DFT results

ZnPt2Si2 in C2/m by MACE-MPA-0 (machine-learned potential) -> bulk modulus B 149 GPa
Hf$_{2}$Ta$_{2}$CN in Cmmm, No. 65 by r2SCAN+SOC -> formation energy -0.88 eV atom⁻¹
Mg$_{3}$ZnO$_{4}$ in P$\bar{6}$m2, No. 187, +2% uniaxial strain along [11-20] by r2SCANh -> calculated lowest direct band-gap energy E$_{dir}$ 4.168 eV
NaLi2Sb in R3m by DFT-PBEsol -> lowest zone-centre optic mode frequency (negative when imaginary) 101.7 cm-1, κ$_{L}$ along the c axis at 300 K 1.212 W/(m K)
Pb$_{2}$AsI in R$\bar{3}$m, No. 166 by DFT (LDA) (remark: doubtful: it includes the strain energy of another functional's geometry) -> formation energy -0.37 eV atom⁻¹
ThCr2Si2-type GdIr$_{2}$Si$_{2}$, -2% biaxial strain in the (001) plane by MGGAC -> density of states within about 0.4 eV of the Fermi energy 0.295 states/eV per atom, largest local spin magnetic moment μ$_{spin}$ 6.902 μB
Ba$_{2}$SbNbO$_{6}$ in C2/m, No. 12 by DFT-PBEsol -> lowest zone-centre optic mode frequency (negative when imaginary) -141.7 cm-1
ScIrPtSn in I$\bar{4}$m2, No. 119 by DFT-PBEsol -> Θ$_{D}$ (elastic) 301.4 K
InCl$_{2}$Br in Cm, No. 8 by vdW-DF-cx -> highest Gamma-point phonon wavenumber of the calculated cell 265.4 cm-1
BaCoPtP2 in I-4m2 by SevenNet-l3i5 (machine-learned potential) -> single-crystal elastic constant C11 157.5 GPa, single-crystal elastic constant C12 45.52 GPa, single-crystal elastic constant C13 65.82 GPa, single-crystal elastic constant C33 104.5 GPa, single-crystal elastic constant C44 -22.61 GPa
SiO2 in I-42d, +2% uniaxial strain along [110] by HISS -> atomic volume 15.8 A^3/atom [experimental value: unstrained SiO2 (P3221): volume = 12.58 Å³/atom (298 K, diffraction)]
ZnTiN2 in I-42d, +3% biaxial strain in the (001) plane by PET-OMat-S (machine-learned potential) -> ΔE vs. the undeformed cell 10.34 meV atom⁻¹, mean in-plane stress σ$_{∥}$ (positive = tensile) 4.361 GPa
magnesium orthosilicate (Mg$_{2}$SiO$_{4}$) in I$\bar{4}$2d, No. 122 by DFT-HSE06 -> calculated energy gap 6.33 eV [experimental value: Mg2SiO4 (forsterite, olivine, Pnma): band gap = 8.8 eV (approximate)]
Ca$_{2}$BeN$_{2}$ in I4/mmm, No. 139, on the lattice of Sr2BeN2 by DFT-PBEsol -> calculated energy gap 0.78 eV
V$_{2}$MoO$_{8}$ in Cmm2, No. 35, -1.5% uniaxial strain along [010] by DFT-r2SCAN -> average transverse strain 0.872 %
La2AgPt5Al4 in Cmmm by DFT-PBEsol (remark: doubtful) -> density of states within about 0.4 eV of the Fermi energy 0.482 states/eV per atom
Pt$_{3}$Ag$_{2}$ in P$\bar{3}$m1, No. 164 by MS0 -> density of states within about 0.2 eV of the Fermi energy 0.792 states/eV per atom
Hf$_{2}$Ti$_{2}$O in P4/mmm, No. 123 by MACE-MPA-0 (machine-learned potential) -> bulk modulus B 138 GPa
HgCd$_{4}$STe$_{4}$ in R3m, No. 160 by DFT-PBEsol -> bulk modulus B 44 GPa
hcp hafnium, +1% biaxial strain in the (10-10) plane, other dimensions held by HSEsol -> density of states within about 0.2 eV of the Fermi energy 0.499 states/eV per atom, mean Fermi velocity ⟨v$_{F}$⟩ 5.430 10⁵ m/s, ΔE vs. the undeformed cell 3.423 meV atom⁻¹, mean in-plane stress σ$_{∥}$ (positive = tensile) 2.505 GPa
ferroelectric LiNbO3 in R3c, +2.4% uniaxial strain along [0001] by optPBE-vdW -> ΔE vs. the undeformed cell 3.398 meV atom⁻¹, uniaxial stress (+ tensile, − compressive) 4.436 GPa
NaKH$_{2}$ in R3m, No. 160 by DFT-PBEsol -> formation energy -0.13 eV atom⁻¹
SrN$_{3}$Cl in P2$_{1}$/m, No. 11 by HSE06+BSE -> binding energy of the first direct exciton 2.745 eV, refractive index at 589 nm including excitonic effects 1.945
iron monosilicide (FeSi) in Pm$\bar{3}$m, No. 221 by MVS -> calculated energy gap 0.00 eV [experimental value: FeSi (cubic B20, P213): band gap = 0.07 eV (single crystal, 10 K, infrared reflectivity with Kramers-Kronig analysis)]